DFT results

compound; space group; system; functional; remark; result; experimental value
Ba₂H₃I(112̄0); P3̄m1; 8.9-Å-thick slab; DFT-HSE06; -; conduction band minimum below the vacuum level 0.91 eV; -
La5Si3O; Fmmm; Ga substituting for Si (9-fold site), 1 in 12; r2SCAN+SOC; -; mean density of states in a window of roughly ±0.4 eV centred on EF 0.777 states/eV per atom; -
Ag₂Ca₃Ba₂(110); C2/m; 8.4-Å-thick slab; DFT-r2SCAN; -; E_vac − EF 2.52 eV; -
AlCuAg₂; P2/m; -; MS-B86bl; -; mean density of states in a window of roughly ±0.4 eV centred on EF 0.285 states/eV per atom; -
La2RuPd; Fm-3m; (110) surface, 10.1 Å film; mBEEF; -; E_vac − EF 2.86 eV; -
Ga₂Ti(001); I4₁/amd; 18.1-Å-thick slab; DFT-r2SCAN; -; "average nearest-neighbor distance 2.677 Å; slab thickness d between the centres of the outermost atoms 16.49 Å; minimum nearest-neighbour distance 2.647 Å"; -
α-tungsten diphosphide; -; Cl atom occupying a P lattice site (8-fold site), x_Cl = 8.33%; DFT-HSE06; -; mean density of states in a window of roughly ±0.4 eV centred on EF 0.198 states/eV per atom; -
Pd₂Co; C2/m; -; DFT-PBEsol; -; volume 13.4 Å3/atom; -
Cd₇PbS₈; Amm2; -; optB88-vdW; doubtful: it includes the strain energy of another functional's geometry; enthalpy of formation -0.69 eV per atom; -
InTi₃(110); Fm3̄m; 4.6-Å-thick slab; v2-sregTM; doubtful: the cells may differ in a second way, such as a distortion that only some of them made, so their differences needn't come from the stated change; E_vac − EF 4.05 eV; -
SnPt3SSe7; P3m1; neutral Pt vacancy (site 3 of 3), 48-atom cell; r2SCAN+D3(BJ); -; mean density of states in a window of roughly ±0.4 eV centred on EF 0.273 states/eV per atom; -
Ta₂FeS₆; C2/m; two-dimensional crystal, thickness 1 layer; DFT-HSE06; -; largest atomic spin magnetic moment 2.526 μ_B; -
Fe4GaAl3; Pmmm; Zn substituting for Fe (next to 6 Al and 2 Ga), 25% Zn; DFT (LDA); -; "mean density of states in a window of roughly ±0.4 eV centred on EF 0.889 states/eV per atom; total magnetic moment per cell 0.000 μ_B; largest atomic spin magnetic moment 0.000 μ_B"; -
Al₂NiTi; P4/mmm; -; DFT-PBEsol; -; theoretical bandgap energy 0.00 eV; -
NiRb₂As₂(100); Cmcm; 13.5-Å-thick slab; DFT-r2SCAN; doubtful: it includes the strain energy of another functional's geometry; E_surf 0.33 J m-2; -
AlWO₄; C2/m; P atom occupying an O lattice site (site 1 of 3), x_P = 12.5%; DFT-HSE06; doubtful; theoretical largest gap near EF 0.862 eV; -
CoKRb₂H₆(110); Fm3̄m; 11.7-Å-thick slab; DFT (LDA); doubtful: it includes the strain energy of another functional's geometry; E_surf 0.50 J m-2; -
VPd; P4/mmm; (110) surface, 5.6 Å film; DFT-HSE06; -; E_vac − EF 4.31 eV; -
Y2FeCo3Si4; P-4m2; Rh substituting for Co (site 2 of 3), 1 in 12; DFT-HSE06; -; substitution energy -1.57 eV; -
Zr4SnSe5Te5; P3m1; -; rVV10; -; mean density of states in a window of roughly ±0.4 eV centred on EF 0.336 states/eV per atom; -
Ir₃NbY₂; P6₃/mmc; Sc atom occupying an Y lattice site, site fraction 1/12; DFT-PBEsol; -; substitution energy 0.01 eV; -
GaGe₂Sb(110); I4̄2d; 10.4-Å-thick slab; DFT (LDA); -; mean density of states in a window of roughly ±0.2 eV centred on EF 0.162 states/eV per atom; -
CrInScF₆(100); C2; 5.8-Å-thick slab; DFT-r2SCAN; -; net spin moment 0.44 Bohr magnetons per atom; -
PbHfO₃ (lead hafnate); P2₁/m; (010)-oriented surface, 5.1-Å-thick slab; DFT-PBEsol; -; theoretical bandgap energy 3.14 eV; bulk PbHfO3 (perovskite, Pbam): band gap = 3.4 eV (optical measurement)
InZnAuBa; R3m; Cd atom occupying an In lattice site, site fraction 1/8; DFT-r2SCAN; -; "lattice constant a 4.591 Å; cell length c 18.26 Å; average distance from the impurity site to the 6 nearest atoms 2.859 Å; ΔV/V (per-atom volumes) -0.201 %"; -
U₂N₂Te(101); I4/mmm; 7.3-Å-thick slab; PBEsol+SOC; -; E_vac − EF 2.30 eV; -
SnPd₅; -; thin (110)-oriented layer, thickness ≈ 9 Å, indexed as {111} in the underlying cubic cell, Cu substituted for the outermost Pd; HSEsol; -; theoretical bandgap energy 0.00 eV; -
PtSTe; Pm; Bi atom occupying a Te lattice site (site 1 of 4), site fraction 1/8; r2SCAN+D3(BJ); -; mean density of states in a window of roughly ±0.4 eV centred on EF 0.236 states/eV per atom; -
Ba₃Ge₄(100); Immm; 10.6-Å-thick slab; HISS; -; E_vac − EF 2.55 eV; -
LuPb2; I4/mmm; (101) surface, 10.9 Å film; r2SCAN+rVV10+SOC; -; E_vac − EF 3.84 eV; -
Ca₃Li₄Si₂N₆; C2/m; neutral Si on the Li site, supercell size: 30 atoms, reference: pure elements; GAM; doubtful: it includes the strain energy of another functional's geometry; formation energy E_f 3.95 eV; -
Cu₈Se; I4/mmm; -; PET-MAD-S 1.6 (machine-learned potential); -; B0 119 GPa; -